cesium sodium silver oxide (CsNa2AgO2) (I4/mmm, No. 139) | GGA-PBEsol | G_VRH 9.98 GPa | Hill Young's modulus E_H 27.58 GPa | elastic constant C11 60.73 GPa | elastic constant C12 28.80 GPa | elastic constant C13 26.94 GPa
BaAl2PbO6 (R-3) | SevenNet-0 (machine-learned potential) | G_VRH 39.39 GPa | Hill Young's modulus E_H 102.1 GPa | elastic constant C11 183.0 GPa | elastic constant C12 67.48 GPa | elastic constant C13 33.57 GPa | elastic constant C33 134.9 GPa
palladium cobalt platinum germanide (PdCo2PtGe2) (P3m1, No. 156) | PET-OMat-S (machine-learned potential) | G_VRH 35.40 GPa | Hill Young's modulus E_H 97.65 GPa | elastic constant C11 240.6 GPa | elastic constant C12 163.8 GPa | elastic constant C13 116.8 GPa | elastic constant C33 115.3 GPa
BaAg2PbSSe3 (Cm) | MACE-MPA-0 (machine-learned potential) | G_VRH 11.93 GPa | Hill Young's modulus E_H 32.28 GPa | Hill-averaged Poisson ratio 0.352 | aggregate compressional wave velocity V_P 2.937 km s⁻¹ | polycrystalline shear wave velocity 1.402 km s⁻¹ | elastic-constant Debye temperature T_D 154.0 K
Nb3Ta7 (C2/m) | PET-MAD-S 1.6 (machine-learned potential) | G_VRH 28.02 GPa | Hill Young's modulus E_H 78.27 GPa | Hill-averaged Poisson ratio 0.397 | aggregate compressional wave velocity V_P 3.405 km s⁻¹ | polycrystalline shear wave velocity 1.409 km s⁻¹ | elastic-constant Debye temperature T_D 180.5 K [experimental value: Nb0.3Ta0.7 (alloy, Im-3m): Debye temperature 260 K (calorimetric, low-temperature specific heat)]
potassium scandium indium bromide (KScIn2Br6) (R3, No. 146) | PET-OMat-S (machine-learned potential) | G_VRH 3.10 GPa | Hill Young's modulus E_H 8.56 GPa | elastic constant C11 18.51 GPa | elastic constant C12 13.95 GPa | elastic constant C13 9.00 GPa | elastic constant C33 11.83 GPa
Co2P (Fm-3m) | SevenNet-l3i5 (machine-learned potential) | G_VRH 68.07 GPa | Hill Young's modulus E_H 183.0 GPa | frequency of the highest optical mode at Γ in the computed cell 401.5 cm^-1 | Hill-averaged Poisson ratio 0.344 | aggregate compressional wave velocity V_P 6.344 km s⁻¹ | polycrystalline shear wave velocity 3.094 km s⁻¹
Sr4As2ClBr (P-1), P-1 order | MACE-MPA-0 (machine-learned potential) | G_VRH 16.08 GPa | Hill Young's modulus E_H 40.62 GPa | frequency of the highest optical mode at Γ in the computed cell 180.4 cm^-1 | energy per atom referenced to the P2/m atomic arrangement -0.274 meV atom⁻¹ | Hill-averaged Poisson ratio 0.263 | aggregate compressional wave velocity V_P 3.597 km s⁻¹
Ni2Ru7 intermetallic (Immm, No. 71) | PET-OMat-S (machine-learned potential) | G_VRH 141.9 GPa | Hill Young's modulus E_H 361.8 GPa | Hill-averaged Poisson ratio 0.275 | aggregate compressional wave velocity V_P 6.304 km s⁻¹ | polycrystalline shear wave velocity 3.512 km s⁻¹ | elastic-constant Debye temperature T_D 492.2 K
BiGaLaSb (C222_1, No. 20) | PET-MAD-S 1.6 (machine-learned potential) | G_VRH 26.35 GPa | Hill Young's modulus E_H 67.45 GPa | Hill-averaged Poisson ratio 0.280 | aggregate compressional wave velocity V_P 3.342 km s⁻¹ | polycrystalline shear wave velocity 1.847 km s⁻¹ | elastic-constant Debye temperature T_D 199.4 K
PtTi intermetallic (P2_13, No. 198) | PET-OMat-S (machine-learned potential) | G_VRH 16.95 GPa | Hill Young's modulus E_H 49.10 GPa | elastic constant C11 194.7 GPa | elastic constant C12 143.0 GPa | elastic constant C44 12.69 GPa | Hill-averaged Poisson ratio 0.449
As2Se2TiZr (C2/c, No. 15) | PET-OMAD-S (machine-learned potential) | G_VRH 62.25 GPa | Hill Young's modulus E_H 153.0 GPa | frequency of the highest optical mode at Γ in the computed cell 279.6 cm^-1 | energy per atom referenced to the Imm2 atomic arrangement 3.141 meV atom⁻¹ | Hill-averaged Poisson ratio 0.229 | aggregate compressional wave velocity V_P 5.182 km s⁻¹
titanium cobalt platinum silicide (Ti2CoPt2Si4) (P-3m1, No. 164) | MACE-MPA-0 (machine-learned potential) | G_VRH 45.88 GPa | Hill Young's modulus E_H 126.3 GPa | elastic constant C11 232.6 GPa | elastic constant C12 133.7 GPa | elastic constant C13 143.4 GPa | elastic constant C33 228.1 GPa
RbCuSe (P63/mmc) | GGA-PBEsol | G_VRH 23.42 GPa | Hill Young's modulus E_H 58.56 GPa | elastic constant C11 96.74 GPa | elastic constant C12 37.67 GPa | elastic constant C13 14.08 GPa
cadmium beryllium telluride (Cd3Be2Te5) (Imm2, No. 44) | PET-OMat-S (machine-learned potential) | G_VRH 19.76 GPa | Hill Young's modulus E_H 51.22 GPa | Hill-averaged Poisson ratio 0.296 | aggregate compressional wave velocity V_P 3.535 km s⁻¹ | polycrystalline shear wave velocity 1.902 km s⁻¹ | elastic-constant Debye temperature T_D 203.0 K
VRhPd6 intermetallic (P4/mmm, No. 123) | SevenNet-l3i5 (machine-learned potential) | G_VRH 57.52 GPa | Hill Young's modulus E_H 155.4 GPa | elastic constant C11 272.7 GPa | elastic constant C12 95.82 GPa | elastic constant C13 151.6 GPa | elastic constant C33 216.9 GPa